TaSi5C2Ge4 in Pm was studied in PET-MAD-S 1.6 (machine-learned potential), where its bulk modulus equals 101 GPa. TiNbMo2 in C2/m was studied in PET-OMat-S (machine-learned potential), where its bulk modulus equals 188 GPa. simple cubic arsenic was studied in LDA, where its bulk modulus equals 94 GPa. Measurements on As (R-3m) find a bulk modulus of 59 GPa. B1 indium(III) phosphide was studied in GFN1-xTB (tight binding), where its bulk modulus equals 100 GPa. In the lab, it shows a bulk modulus of 130 GPa (NaCl, high-pressure phase, extrapolated to zero pressure, ADXD). Within MACE-MPA-0 (machine-learned potential), TaTiSi2 in P2_1/m is found to have a bulk modulus of 171 GPa. Within SevenNet-0+D3(BJ) (machine-learned potential), ordered Hf0.5Zr0.5Se2 in I-4m2 is found to have a bulk modulus of 40 GPa. ZrSi5N8 in Pm was studied in GFN1-xTB (tight binding), where its bulk modulus equals 153 GPa. LaTiAl2O6 in P4/mmm was studied in MACE-MPA-0 (machine-learned potential), where its bulk modulus equals 192 GPa. yttrium palladium bismuthide in F-43m (keeping the YNiBi lattice) was studied in GGA-PBEsol, where its bulk modulus equals 144 GPa. rock-salt scandium mononitride was studied in r2SCAN+rVV10, where its bulk modulus equals 218 GPa. Experiment gives ScN (Fm-3m) a bulk modulus of 221 GPa (powder, synchrotron XRD in a diamond anvil cell to 53.9 GPa). Within LDA, TiS2 in P-3m1 is found to have a bulk modulus of 52 GPa. Experimentally, it has a bulk modulus of 45.9 GPa (by x-ray diffraction under pressure). PbLaAlO4 in I4mm was studied in SevenNet-l3i5 (machine-learned potential), where its bulk modulus equals 139 GPa.